{"formula": "double perovskite NbYSr2O6", "xc": "HSEsol", "optical dielectric constant": 4.04}
{"formula": "β-GaS", "sg": "P63/mmc", "xc": "r²SCAN+D3", "optical dielectric constant": 5.85, "observed": "electronic permittivity 5.3 (hexagonal, along c)"}
{"formula": "BaEu2ZnO5", "sg": "Pnma", "xc": "PBE0", "optical dielectric constant": 4.16}
{"formula": "Cr2O3", "sg": "R-3c", "case": "structure from r2SCAN with a Hubbard U correction", "xc": "HSE06 hybrid DFT", "remark": "on the structure from r²SCAN+U", "optical dielectric constant": 5.23, "observed": "electronic permittivity 6.5 (from n squared)"}
{"formula": "BiTeI", "sg": "P3m1", "xc": "B3LYP", "remark": "it relaxed far from the starting structure", "optical dielectric constant": 5.67, "observed": "electronic permittivity 19 (in the basal plane)"}
{"formula": "2H-SnS2", "xc": "HSE06+D3", "optical dielectric constant": 6.80, "observed": "electronic permittivity 7.6 (in the basal plane)"}
{"formula": "fergusonite NbLaO4", "xc": "r²SCAN0", "optical dielectric constant": 4.00}
{"formula": "orthorhombic FeGdO3", "xc": "PBE+D3", "optical dielectric constant": 12.1}
{"formula": "rock-salt LiBr", "sg": "Fm-3m", "xc": "HSEsol", "optical dielectric constant": 3.33, "observed": "electronic permittivity 3.04"}
{"formula": "ZnHo2BaO5", "sg": "Pnma", "xc": "B3LYP", "optical dielectric constant": 3.95}
{"formula": "ZrTe3O8", "sg": "Ia-3", "xc": "BLYP", "optical dielectric constant": 4.42}
{"formula": "Mo10Ag6O33", "sg": "P-1", "xc": "DFT-LDA", "remark": "it relaxed far from the starting structure", "optical dielectric constant": 6.25}